DFT results

compound	symmetry	system	expt.	functional	result
Pt2ZrIn	Fm-3m	-	-	PBE	ΔHf -0.8 eV per atom
TiSi2	P6422	-	-	r2SCAN	net magnetic moment μ 0.0 μB/atom
2H-PbI2	P-3m1	-	volume = 41.79 Å³/atom (diffraction)	HSEsol	volume per atom 43 A^3/atom
CrSiO3(OH)	Pm	double counting: following, kelvin: 600	-	PBEsol+DMFT at 600 K	proportion of states on the magnetic ions at the poorer edge of the DMFT band gap, defined as 0 if the gap is absent or set by a broad band 80 %
LaNiO2	P4/mmm	-	-	r2SCAN+U+rVV10	ΔHf -2.4 eV per atom
SbS2ClF6	P1	-	-	rev-vdW-DF2	mass per unit volume 2.95 g cm⁻³
Ta5Al3C	P6_3/mcm	-	-	r2SCAN	mass per unit volume 11.95 g cm⁻³; energy relative to the most stable decomposition products 42 meV atom⁻¹; energy of cohesion 6.87 eV per atom; density of states at the Fermi level 0.30 per eV per atom
Cs2NaP7	P1	-	-	DD-r2SCANH with spin-orbit coupling	DD-r2SCANH minimum direct gap minus fundamental gap 0.05 eV
TlNbOCl4	C2	-	-	HSE06	computed smallest valence-to-conduction band separation at the same k-point 2.97 eV
KCN	Imm2	-	KCN (cubic, Fm-3m): density = 1.52 g/cm³ (298 K)	PBE	mass per unit volume 1.52 g cm⁻³; energy relative to the most stable decomposition products 115 meV atom⁻¹; energy of cohesion 4.94 eV per atom
BiNiO(AsO4)	P-1	-	volume = 12.98 Å³/atom (diffraction)	PBE	volume per atom 14 A^3/atom
Yb3Ag4	Immm	-	-	r2SCAN	volume per atom 24 A^3/atom